Simulation summary

Formula & Space group & System & Theory & Volume [Å³/atom] & experimental value \\
\hline
MgO & Pm-3m & - & r2SCAN0 & 9 & MgO (Fm-3m): volume = 9.34 Å³/atom (diffraction) \\
Pb2Y2Bi4O11 & P1 & - & r2SCAN+U & 18 & - \\
Ni7GaO12 & R3 & - & r2SCAN & 9 & - \\
Fe2RhPt2Al & P2/m & - & r2SCAN & 14 & - \\
vanadium diboride & C2/m & - & r2SCAN & 8 & VB2 (P6/mmm): volume = 7.93 Å³/atom (295 K, diffraction) \\
Li4Ba3Cu2Ge2SiS12 & C2 & - & r2SCAN & 22 & - \\
PbGa2O4 & Ama2 & - & r2SCAN & 15 & volume = 15.07 Å³/atom (diffraction) \\
Sc13Zr3N16 & I4/mmm & no spin & r2SCAN & 11 & - \\
Ti6NiPd & Pm-3 & - & r2SCAN & 16 & - \\
LiAcMo6Se6S2 & P1 & - & r2SCAN+rVV10 & 20 & - \\
CaMoS4 & C2/m & - & vdW-DF3-opt2 & 26 & - \\
CoNiSn3 & P3m1 & - & r2SCAN & 18 & - \\